r²SCAN run on PdIn (Pm-3m), +1% biaxial strain in the (111) plane (remark: without LO-TO splitting) finished: ω_max(Γ) = 148 1/cm
r²SCAN+D3(BJ) run on Ca2Sb2O7 (C2/m) finished: ⟨ε∞⟩ = 3.114, long-wavelength refractive index n∞ averaged over polarisation directions = 1.765
HSE06+D3(BJ) run on AsP3O4F4 (P1) (remark: doubtful: it relaxed to a cell whose proportions differ from the given one's by over 8%) finished: V/N = 16 Å³ per atom
GGA-PBEsol run on InGa2B2As5 (Imm2) finished: V/N = 19 Å³ per atom
HSE run on intermetallic Sr8RuRh3 (Pm-3m) finished: K0 = 33 GPa
MACE-MPA-0 (machine-learned potential) run on NbVW2 (Fm-3m) finished: K0 = 279 GPa
optPBE-vdW run on KHCl2 (R-3m) finished: formation enthalpy = -1.4 eV atom⁻¹
SCAN0 run on Si2CN4 (Aea2), +1% equibiaxial strain in (001) finished: calculated direct band gap = 6.909 eV
LDA run on vanadium iron cobalt silicide VFeCoSi (F-43m) finished: net magnetization = 0.5 μ_B/atom [experiment: VFeCoSi (alloy, Fm-3m): saturation moment per atom = 0.525 μB (film, 10 K, saturation magnetisation)]
WC run on cesium beryllium arsenide CsBeAs (C2/m) finished: V/N = 28 Å³ per atom
r²SCAN run on rock-salt PbTe, uniaxial strain ε = +1.5% along [110] (remark: doubtful) finished: ⟨ε∞⟩ = 22.56, long-wavelength refractive index n∞ averaged over polarisation directions = 4.749 [experiment: PbTe (NaCl type, Fm-3m): electronic permittivity = 34.3 (8e+18 carriers per cm³, 300 K, p-type, Drude fit, infrared reflectivity); unstrained PbTe (Fm-3m): refractive index = 5.48 (at 18520 nm)]
GGA-PBEsol run on InTe (Fm-3m), +3% shear strain between [001] and [110] finished: mean density of states in a window of roughly ±0.2 eV centred on EF = 0.462 states/eV per atom, average band velocity magnitude at EF = 10.05 10⁵ m/s, E(ε) − E(0) = 1.212 meV atom⁻¹, shear stress = 0.436 GPa
PET-OMat-S (machine-learned potential) run on scandium aluminum oxide ScAlO3 (R3c) finished: V/N = 10 Å³ per atom [experiment: ScAlO3 (Pnma): volume = 9.30 Å³/atom (293 K, diffraction)]
BEEF-vdW run on tin selenide Sn2Se3 (C2/m) finished: mean density of states in a window of roughly ±0.4 eV centred on EF = 0.522 states/eV per atom
r²SCAN run on Sr2LuPO6 (Fm-3m), starting from the R-3 structure (remark: without LO-TO splitting) finished: ω_max(Γ) = 845 1/cm
GGA-PBEsol run on copper silicide Cu2Si (R-3m) (remark: without LO-TO splitting) finished: ω_max(Γ) = 324 1/cm
HSE run on SiS (Cmc21) finished: calculated bandgap energy = 0.8 eV
HSE run on ordered Mg0.25Zn0.75S (C2/m) finished: calculated bandgap energy = 1.3 eV [experiment: Mg0.25Zn0.75S (alloy, P63mc): band gap = 3.95 eV (film, 300 K, optical transmission)]
HSE run on A15 Mo3Ir, uniaxial strain ε = +2% along [111] finished: V/N = 15 Å³ per atom
HSE run on intermetallic Ti3Cu (Pm-3n), constrained to the Ti3Au lattice (remark: without LO-TO splitting) finished: ω_max(Γ) = 299 1/cm
HSE run on Cu2CdSiSSe3 (Cm), uniaxial strain ε = -1.6% along [100] finished: cell parameter a = 7.883 angstrom, length of lattice vector b = 8.055 angstrom, unit-cell parameter c = 6.714 angstrom, volumetric mass density = 5.125 g cm⁻³, avg. NN distance rNN = 2.293 angstrom, minimum first-shell coordination distance d_min of Cd = 2.569 angstrom
LC-ωPBE run on silver zirconium fluoride Ag3ZrF7 (Cm) finished: lowest zone-center optical phonon frequency (negative if imaginary) = 16.56 1/cm
rigid-ion Morse (force field) run on lithium oxide Li2O (Fm-3m) (remark: without LO-TO splitting) finished: ω_max(Γ) = 561 1/cm [experiment: highest zone-centre phonon = 520 cm⁻¹ (antifluorite, powder, Raman spectroscopy)]
r²SCAN0 run on cesium potassium sodium telluride CsKNa2Te2 (P4mm) finished: calculated bandgap energy = 3.6 eV
r²SCAN run on strontium germanide Sr2Ge (Fm-3m) finished: direction-averaged hole mass mh (harmonic mean) = 0.623 m_e
GGA-PBEsol run on intermetallic Ba2PtAu (Amm2) finished: lowest zone-center optical phonon frequency (negative if imaginary) = 53.32 1/cm
PET-OMAD-S+D3(BJ) (machine-learned potential) run on Ca2AsPS6 (R3) finished: V/N = 22 Å³ per atom
r²SCAN run on V2Rh3Ir3 (P-6m2) finished: V/N = 14 Å³ per atom
LDA (VWN) run on RbNa2OCl (P4/mbm) (remark: doubtful) finished: direction-averaged hole mass mh (harmonic mean) = 1.313 m_e
r²SCAN run on cesium rubidium telluride CsRbTe (P4/nmm), -1.5% equibiaxial strain in (001) (remark: without LO-TO splitting) finished: ω_max(Γ) = 84 1/cm
LDA run on potassium sodium niobium oxide KNaNb2O6 (Pm) finished: calculated bandgap energy = 1.9 eV
r²SCAN run on RaP2O6 (P-31m) finished: lowest zone-center optical phonon frequency (negative if imaginary) = 89.26 1/cm, ⟨ε∞⟩ = 3.117, long-wavelength refractive index n∞ averaged over polarisation directions = 1.766, extraordinary minus ordinary refractive index = 0.009